First-principles data

olivine-type Mg2SnSe4 by r2SCAN => optical dielectric constant calculated with r2SCAN 6.18
Y2Ge2O7 (P4_32_12, #96) by r2SCAN => optical dielectric constant calculated with r2SCAN 3.49
Mg2Cd3Se5 (magnesium cadmium selenide) (I-4m2, #119) by r2SCAN => optical dielectric constant calculated with r2SCAN 5.42
Li4Sn3O8 (lithium tin oxide) (P4_132, #213) by r2SCAN => optical dielectric constant calculated with r2SCAN 3.42
CuGa2AsTe2 (I-4m2, #119) by r2SCAN => optical dielectric constant calculated with r2SCAN 12.69
CsAg3S2 (cesium silver sulfide) (C2/m, #12) by r2SCAN => optical dielectric constant calculated with r2SCAN 6.34
gamma-Sr2GeSe4 by r2SCAN => optical dielectric constant calculated with r2SCAN 5.41
antifluorite Li2O by r2SCAN => optical dielectric constant calculated with r2SCAN 2.74 [experimental value: electronic permittivity = 2.68 (infrared reflectivity)]
Na2Hg2Se3 (sodium mercury selenide) (C2/c, #15) by r2SCAN => optical dielectric constant calculated with r2SCAN 7.09
GaAlSb2 (gallium aluminum antimonide) (R3m, #160) by r2SCAN => optical dielectric constant calculated with r2SCAN 12.51
BiSc3S6 (bismuth scandium sulfide) (P2_1/m, #11) by r2SCAN => optical dielectric constant calculated with r2SCAN 9.28
Cd3BeTe4 (P-43m) by r2SCAN => optical dielectric constant calculated with r2SCAN 7.42
Cd2SnGeP4 (I-4, #82) by r2SCAN => optical dielectric constant calculated with r2SCAN 10.65
HgZn4S5 (mercury zinc sulfide) (I-4, #82) by r2SCAN => optical dielectric constant calculated with r2SCAN 5.96
GaSe2 (gallium selenide) (P-1, #2) by r2SCAN => optical dielectric constant calculated with r2SCAN 6.82
Li2BaTe2 (lithium barium telluride) (P-3m1, #164) by r2SCAN => optical dielectric constant calculated with r2SCAN 5.03
Ag7AuAl8O16 (silver gold aluminum oxide) (P-6m2, #187) by r2SCAN => optical dielectric constant calculated with r2SCAN 5.47
GeTeS (P2_1/c, #14) by r2SCAN => optical dielectric constant calculated with r2SCAN 7.17
Ga4TiO8 (gallium titanium oxide) (C2/m, #12) by r2SCAN => optical dielectric constant calculated with r2SCAN 4.10
defect chalcopyrite ZnIn2Te4 by r2SCAN => optical dielectric constant calculated with r2SCAN 8.73
Ba2BiNbO6 (barium bismuth niobium oxide) (R-3, #148) by r2SCAN => optical dielectric constant calculated with r2SCAN 5.46
AgMg2GaTe4 (silver magnesium gallium telluride) (I-42m, #121) by r2SCAN => optical dielectric constant calculated with r2SCAN 6.75
Hg2CdS3 (Cc) by r2SCAN => optical dielectric constant calculated with r2SCAN 8.57
MgSiAsP (I2_12_12_1, #24) by r2SCAN => optical dielectric constant calculated with r2SCAN 8.19